crystal & symmetry & case & method & remark & highest optical phonon frequency at Γ [cm⁻¹] & expt. \\
\hline
SrTiO3 & #99 & - & PBE & without LO-TO splitting & 544 & SrTiO3 (cubic perovskite, Pm-3m): highest zone-centre phonon 546 cm⁻¹ (earlier experimental reports) \\
In3Sn & #65 & - & PET-OMAD-S (machine-learned potential) & doubtful: it relaxed to a cell whose proportions differ from the given one's by over 8%; without LO-TO splitting & 113 & - \\
IrRh & P4/mmm & -2.25% biaxial strain in the (001) plane & PBE & without LO-TO splitting & 212 & - \\
LiInO2 & P4/nmm & - & SevenNet-0+D3(BJ) (machine-learned potential) & without LO-TO splitting & 692 & - \\
GeSb2S4 & #160 & - & LDA & without LO-TO splitting & 297 & - \\
RhAl2 & #123 & - & PBE & without LO-TO splitting & 357 & - \\
CsCl-type RuSi & - & - & PET-MAD-S 1.6 (machine-learned potential) & without LO-TO splitting & 246 & - \\
NaLiZrMoO6 & #146 & using the NaLiTiMoO6 cell parameters & PBEsol & without LO-TO splitting & 907 & - \\
InGaSe2 & - & sheet, +4% biaxial strain in its plane & PBE+D3(BJ) & without LO-TO splitting & 247 & - \\
hexagonal InN & - & at 4.5 gigapascals & PET-MAD-S 1.6 (machine-learned potential) & without LO-TO splitting & 594 & InN (F-43m): highest zone-centre phonon 457 cm⁻¹ (film, Raman scattering) \\
MgCdHg3Te5 & Imm2 & - & PBEsol & without LO-TO splitting & 258 & - \\
4H-SiC & - & uniaxial strain ∥ [11-20]: +1% & PBEsol & without LO-TO splitting & 904 & unstrained SiC (3C (zinc blende), F-43m): highest zone-centre phonon 797.5 cm⁻¹ (292 K, FTIR reflectance) \\
SiGe11 & #156 & - & PET-OMAD-S (machine-learned potential) & without LO-TO splitting & 379 & - \\
InSnTe2 & P4/mmm & -1% biaxial strain in the (001) plane & LDA & without LO-TO splitting & 103 & - \\
In4Ga3As7 & #160 & - & SevenNet-l3i5+D3(BJ) (machine-learned potential) & without LO-TO splitting & 237 & - \\
LiSbTe2 & #164 & - & PBEsol & without LO-TO splitting & 252 & - \\
CsCuO & #63 & - & PBEsol & without LO-TO splitting & 623 & - \\
GeSi3 & #12 & at 3 gigapascals & r2SCAN & without LO-TO splitting & 526 & Si0.75Ge0.25 (diamond-type random alloy, Fd-3m): highest zone-centre phonon 502 cm⁻¹ (film, 300 K, Raman scattering) \\
ZrSiN2O & #9 & - & PBE & without LO-TO splitting & 989 & - \\
CuInSTe & #24 & - & PET-OMat-S (machine-learned potential) & without LO-TO splitting & 259 & - \\
Sr2BiTaO6 & R-3 & +1% biaxial strain in the (0001) plane & PBEsol & without LO-TO splitting & 743 & - \\
Al3P2As & #156 & uniaxial strain ∥ [0001]: -0.75% & SevenNet-0 (machine-learned potential) & without LO-TO splitting & 411 & - \\
B2 LiAg & - & - & PBEsol & without LO-TO splitting & 338 & - \\
InGaS2 & #186 & - & PBE+D3(BJ) & without LO-TO splitting & 329 & - \\
ScAl3N4 & #25 & - & PET-MAD-S 1.6 (machine-learned potential) & without LO-TO splitting & 768 & - \\
alpha-NiS & - & under biaxial strain of +1% in the (0001) plane & MACE-MPA-0 (machine-learned potential) & without LO-TO splitting & 261 & unstrained NiS (R3m): highest zone-centre phonon 370 cm⁻¹ (Raman) \\
SrBaZr2O6 & Amm2 & - & r2SCAN & without LO-TO splitting & 758 & - \\
ZrSSe & - & sheet & PET-MAD-S 1.6 (machine-learned potential) & without LO-TO splitting & 318 & - \\
Ir4SiGe3 & #107 & - & MACE-MPA-0 (machine-learned potential) & without LO-TO splitting & 293 & - \\
Mn2Fe2PtNi3 & #38 & - & PET-OMat-S (machine-learned potential) & without LO-TO splitting & 283 & - \\
WMoO6 & #99 & at 3 gigapascals & PBE & without LO-TO splitting & 1012 & - \\
fluorite-type Al2Cu & - & under biaxial strain of -1% in the (001) plane & PBEsol & without LO-TO splitting & 303 & - \\